Computed values

formula; symmetry; system; theory; remark; result; lab value
Al1 As1 In1 Sb1; R3m; -; SevenNet-l3i5 (machine-learned potential); -; cell volume per atom 29.9 A^3/atom; -
27R-SiC; -; +2% strain along [11̄00], no Poisson relaxation; LDA; -; hole conductivity effective mass (directional harmonic mean) 0.591 mₑ; unstrained SiC (alpha, wurtzite, P63mc): hole mass 1 m_e (300 K)
GaAl3N4; Cm; Cm order with 46% unlike pairs; WC; -; calculated band gap 3.59 eV; GaAl3N4 (alloy, P63mc): band gap 5.2 eV (film, doped, 295 K, photoluminescence)
C7 Mo6 W1; P6̄m2; -; PBE; -; cell volume per atom 10.4 A^3/atom; -
Ge3 Si1 Sn4; P3m1; +3% biaxial strain parallel to (0001); GFN1-xTB (tight binding); -; cell volume per atom 29.2 A^3/atom; -
RuNi2Ga; Fm-3m; -; PBEsol; -; heat of formation -0.01 eV/atom; -
Ni2GeSi; P21/m; +1.6% biaxial strain in the (100) plane; PBEsol; -; near-Fermi-level density of states (DOS, window half-width ≈ 0.2 eV) 0.311 states/eV per atom; -
α-Mg₃Sb₂; -; -; PBE; -; incompressibility 42 GPa; bulk modulus 38 GPa (trigonal CaAl2Si2-type, 300 K, equation of state fit to powder XRD)
Al1 Cr1 La2 O6; R3̄; -; PBE; -; magnetic moment per atom 0.30 μ_B/atom; -
Cd1 Mg1 O6 Zn4; Cm; -; SevenNet-l3i5 (machine-learned potential); -; cell volume per atom 13.1 A^3/atom; -
Ge4 Pb1 Sn3; Amm2; -; SevenNet-0 (machine-learned potential); -; incompressibility 42 GPa; -
Ge1 Ni1 Pd5 Si2; Amm2; -; BLYP; -; heat of formation -0.43 eV/atom; -
C8 Si7 Sn1; P3m1; -2.4% biaxial strain parallel to (0001); GFN1-xTB (tight binding); -; calculated minimum direct band gap 2.544 eV; -
cubic perovskite LaAlO₃; -; +2% biaxial strain parallel to (111); HSE06@PBE; -; calculated band gap 5.04 eV; unstrained LaAlO3 (amorphous): band gap 5.6 eV
rock-salt YBi; Fm3̄m; -; CHGNet 0.3.0 (machine-learned potential); -; incompressibility 47 GPa; -
Bi2 Te3; R3̄m; +1.2% biaxial strain parallel to (0001); PBE+D3(BJ); without LO-TO splitting; maximum zone-center phonon frequency (no LO-TO splitting) 137 1/cm; unstrained Bi2 Te3 (R-3m): highest zone-centre phonon 134 cm⁻¹ (single crystal, 298 K, A1g Raman mode, bulk, Raman spectroscopy)
Al2 Bi1 O8 Ta1; P2; -; PET-OMAD-S (machine-learned potential); -; cell volume per atom 10.4 A^3/atom; -
Hf1 O6 Ru1 Sr2; I4/m; -; r2SCAN; -; "D_calc 7.111 g/cm3; mean nearest-neighbor separation 2.124 angstrom; cell parameter a 5.643 angstrom; lattice parameter c 8.078 angstrom; average nearest-neighbor distance at the 6-coordinate Hf site 2.048 angstrom"; -
Co1 Fe1; Pm3̄m; uniaxial strain ε = +3% along [111]; RPBE; -; magnetic moment per atom 2.28 μ_B/atom; unstrained Co1 Fe1 (CsCl type (B2), Pm-3m): saturation moment per atom 2.35 μB (atomically ordered)
Pt1 S4 Sn1; P3m1; -; r2SCAN; doubtful: it includes the strain energy of another functional's geometry; heat of formation -0.47 eV/atom; -
Al1 La2 S6 Ti1; P4/mmm; -; PBEsol; -; "D_calc 4.537 g/cm3; mean nearest-neighbor separation 2.498 angstrom; cell parameter a 4.632 angstrom; lattice parameter c 9.299 angstrom; average nearest-neighbor distance at the 2-coordinate S site 2.319 angstrom"; -
h-BN; P6₃/mmc; pressurized to 3 GPa; GW (G0W0 from PBE); -; calculated band gap 4.78 eV; BN (hexagonal, P63/mmc) at ambient pressure: band gap 6.4 eV (approximate)
Cu4 Ni3; I4/mmm; pressurized to 16 GPa; EAM (force field); -; cell volume per atom 10.6 A^3/atom; -
Ag1 Ca1 Zn1; C2/m; -1.5% biaxial strain parallel to (001); PBEsol; -; "largest Ca–ligand distance in the first coordination shell 3.788 angstrom; out-of-plane strain ε⊥ for the (001) orientation 1.697 %"; -
CsCl-type RbI; -; -; PET-OMAD-S (machine-learned potential); -; "polycrystalline longitudinal elastic wave velocity vl 2.294 km/s; polycrystalline transverse sound velocity 1.288 km/s; ΘD (elastic) 123.5 K"; "RbI (B1, Fm-3m): longitudinal speed of sound 2.24 km/s (polycrystal); RbI (Fm-3m): transverse speed of sound 1.198 km/s (298 K), Debye temperature 119 K"
Ga5 In3 N8; P3m1; -; PET-OMat-S (machine-learned potential); -; "elastic stiffness c44 67.48 GPa; Poisson's ratio from the Hill-averaged bulk and shear moduli 0.264; empirically predicted hardness HV 12.04 GPa; polycrystalline longitudinal elastic wave velocity vl 6.304 km/s; polycrystalline transverse sound velocity 3.570 km/s; ΘD (elastic) 498.2 K"; -
CaF2; Fm-3m; -; PET-OMat-S (machine-learned potential); -; cell volume per atom 14.0 A^3/atom; volume 13.50 Å³/atom (100 K, diffraction)
S1 Se1 Sn1; Cm; -2% biaxial strain parallel to (001); PBE+D3(BJ); -; "hole conductivity effective mass (directional harmonic mean) 0.411 mₑ; strain energy Es 4.893 meV atom⁻¹; average in-plane stress (tensile positive) -1.664 GPa"; -
H1 Se1 Y1; P6̄m2; -; LDA; -; cell volume per atom 15.6 A^3/atom; -
Hf1 Ni3 Pt1 Si1; P3m1; -; PBEsol; -; calculated band gap 0.00 eV; -
Co4 Cu1 Ni3; P4̄m2; -; PET-OMat-S (machine-learned potential); -; "elastic stiffness c44 128.9 GPa; Poisson's ratio from the Hill-averaged bulk and shear moduli 0.292; polycrystalline longitudinal elastic wave velocity vl 5.717 km/s; polycrystalline transverse sound velocity 3.096 km/s; ΘD (elastic) 463.6 K"; -
GeSc2Se2Te2; Imm2; -1% biaxial strain in the (001) plane; LDA; -; "cell parameter a 5.481 angstrom; b 5.575 angstrom; lattice parameter c 11.04 angstrom; D_calc 5.665 g/cm3; mean nearest-neighbor separation 2.665 angstrom; shortest Te–X distance (X in the first shell) 2.746 angstrom"; -